Calculated properties

When cubic titanium (Ti) (space group Fm-3m) is calculated with PBEsol, the density is 4.793 g/cm^3, the avg. NN distance rNN is 2.862 Å, the lattice parameter a is 4.048 Å and the average distance from the Ti site to its 12 nearest neighbors is 2.862 Å. As measured, Ti (P63/mmc) has a density of 4540 kg/m³ (at STP). As measured, Ti (fcc, Fm-3m) has a = 4.02 Å (film, nanostructure, nanocrystalline, initial growth stage, ion-beam sputtered).
We ran PBEsol on hexagonal Sc₂Si (space group P6₃/mmc) and found that its density is 3.542 g/cm^3, its avg. NN distance rNN is 2.774 Å, its lattice parameter a is 4.679 Å, its unit-cell parameter c is 5.835 Å and its average distance from the Si site to its 11 nearest neighbors is 2.942 Å.
We ran PBEsol on ZnAlInSe4 (space group I-4) and found that its density is 4.979 g/cm^3, its avg. NN distance rNN is 2.447 Å, its lattice parameter a is 5.535 Å, its unit-cell parameter c is 11.39 Å, its average distance from In to its 4 nearest neighbors is 2.600 Å and its average distance from Al to its 4 nearest neighbors is 2.412 Å.
We ran PBEsol on rocksalt tin selenide and found that its density is 6.250 g/cm^3, its avg. NN distance rNN is 2.972 Å, its lattice parameter a is 5.945 Å and its average distance from the Se site to its 6 nearest neighbors is 2.972 Å. In experiments on it, a = 6.02 Å (cF8). In experiments on SnSe (orthorhombic, Pnma), the density is 6.18 g/cm³.
When Au (space group Fm-3m) (+1.5% biaxial strain in the (110) plane) is calculated with PBEsol, the density is 19.00 g/cm^3, the avg. NN distance rNN is 2.836 Å, the shortest center-to-vertex distance in the Au coordination polyhedron is 2.836 Å, the distance from gold to the furthest atom in its first coordination sphere is 2.930 Å and the lattice strain Δd/d0 of the (110) planes is -1.754 %. Experimentally, unstrained Au (gold, Fm-3m) has a density of 19.283 g/cm³ (single crystal, 298 K).
When cubic cesium hexachloroselenate (Cs₂SeCl₆) (space group Fm-3m) is calculated with PBEsol, the density is 3.440 g/cm^3, the avg. NN distance rNN is 2.679 Å, the lattice parameter a is 10.25 Å and the average distance from the Se site to its 6 nearest neighbors is 2.408 Å. Experimentally, Cs2SeCl6 (Fm-3m) has a = 10.26 Å.
When zincblende beryllium telluride ((001) in-plane biaxial strain of +1.5%) is calculated with PBEsol, the density is 5.045 g/cm^3, the avg. NN distance rNN is 2.445 Å, the shortest center-to-vertex distance in the Te coordination polyhedron is 2.445 Å, the distance from tellurium to the furthest atom in its first coordination sphere is 2.445 Å and the lattice strain Δd/d0 of the (001) planes is -1.234 %. Experimentally, unstrained BeTe (F-43m) has a density of 5.09 g/cm³.
We ran PBEsol on Sn2SbAs (space group P4/mmm) and found that its density is 6.962 g/cm^3, its avg. NN distance rNN is 2.954 Å, its average distance from As to its 6 nearest neighbors is 2.958 Å and its average distance from Sb to its 6 nearest neighbors is 2.958 Å.